Calculated properties

r2SCAN predicts that Ge5Si8C in #160 ((0001) biaxial strain, ε = -3%) has a D(E) averaged from about 0.4 eV below to about 0.4 eV above E_F of 0.081 states/eV per atom, an energy difference ΔE with respect to the unstrained lattice of 25.09 meV/atom and a mean in-plane stress σ_∥ (positive = tensile) of -7.024 GPa.
HSE06 predicts that ScPt6Ag in #123 has an enthalpy of formation of -0.61 eV atom⁻¹.
r2SCAN gives CrSi in #14 (-2% axial strain in the [100] direction) a cell volume per atom of 11.6 Å³/atom. Experiment gives unstrained CrSi (P213) a volume of 12.33 Å³/atom (diffraction).
HSE06 predicts that FeCr2SnO6 in R3 has a magnetization M of 0.20 μ_B/atom.